Simulation summary

According to HSE06, rhombohedral Cr3MoRu2 [No. 166] has a formation energy of 0.67 eV/atom.
According to BEEF-vdW, triclinic S4VY [No. 2] has a formation energy of -1.35 eV/atom.
According to r2SCAN, rhombohedral CrF6Pb [No. 148] (remark: doubtful: the cell isn't fully relaxed) has a formation energy of -2.70 eV/atom.
According to HSE06, orthorhombic B2Ga3P5 [No. 44] has a formation energy of -0.33 eV/atom.
At the OFR2 level, monoclinic Al2As3GaInSb [No. 8] (remark: doubtful: it includes the strain energy of another functional's geometry) shows a formation energy of -0.12 eV/atom.
According to MACE-MPA-0 (machine-learned potential), SrZnS2O8 [P-3m1] has a formation energy of -1.95 eV/atom.
At the r2SCAN level, TlZnRhI6 [P312] shows a formation energy of -0.64 eV/atom.
According to HSE06, MoNi [Pmma] has a formation energy of 0.12 eV/atom.
At the LDA level, rhombohedral Cd3MgS2Se2 [No. 160] (remark: doubtful: it includes the strain energy of another functional's geometry) shows a formation energy of -0.73 eV/atom.
At the PET-OMat-S (machine-learned potential) level, Zn2Al7 [P-31m] shows a formation energy of 0.01 eV/atom.
At the HSE06 level, Sc2CuAl [P4/mmm] shows a formation energy of -0.41 eV/atom.
According to r2SCAN-L, orthorhombic AsCoTe [No. 31] has a formation energy of -0.23 eV/atom.
According to WC, tetragonal Li3Ni [No. 123] has a formation energy of 0.09 eV/atom.
According to LDA, tetragonal PtRuW2 [No. 139] has a formation energy of -0.18 eV/atom.
According to LDA, rhombohedral GaS [No. 160] (remark: doubtful: it includes the strain energy of another functional's geometry) has a formation energy of -0.72 eV/atom. As measured, GaS (P63/mmc) has a formation enthalpy of -210 kJ/mol (298 K).
At the r2SCAN+SOC level, GaAl3SeTe5 [Pm] (remark: doubtful: it includes the strain energy of another functional's geometry) shows a formation energy of -0.51 eV/atom.
At the r2SCAN level, monoclinic Na2SbScTe4 [No. 10] shows a formation energy of -0.98 eV/atom.
At the PET-OMat-S (machine-learned potential) level, tetragonal Li2Na2STe [No. 99] shows a formation energy of -0.90 eV/atom.
At the rVV10 level, monoclinic Bi3S3SbTe3 [No. 6] shows a formation energy of -0.33 eV/atom.
According to r2SCAN, orthorhombic Cd2O4Si [No. 55] has a formation energy of -1.87 eV/atom.
According to PBEsol, orthorhombic InPt2Sr2 [No. 71] has a formation energy of -0.76 eV/atom.
At the r2SCAN level, SnVAsO6 [P312] (remark: not the ground state) shows a formation energy of -1.83 eV/atom.
At the PBEsol level, tetragonal AsCdNaO4 [No. 82] shows a formation energy of -1.41 eV/atom.
At the r2SCAN level, Ir2Al3 [P-3m1] shows a formation energy of -0.85 eV/atom.
According to LDA, Rb2PoCl6 [Fm-3m] has a formation energy of -1.66 eV/atom.
At the r2SCAN+SOC level, InGaP2 [Cm] (remark: doubtful: it includes the strain energy of another functional's geometry) shows a formation energy of -0.42 eV/atom.
At the MS-B86bl level, cubic Al3Rh [No. 223] (remark: doubtful: it includes the strain energy of another functional's geometry) shows a formation energy of -0.64 eV/atom.
At the r2SCAN level, monoclinic AlInLi2SSe3 [No. 8] shows a formation energy of -1.19 eV/atom.
According to r2SCAN+D3(BJ)-ATM+SOC, rhombohedral As2Ga3In2P3 [No. 160] has a formation energy of -0.40 eV/atom.
According to AM05, tetragonal MoPt2W [No. 123] (remark: doubtful: it includes the strain energy of another functional's geometry) has a formation energy of -0.24 eV/atom.
According to HSE06, hexagonal AlLuSn [No. 187] has a formation energy of -0.33 eV/atom.
According to optPBE-vdW, tetragonal F4La2SrTe2 [No. 139] has a formation energy of -3.28 eV/atom.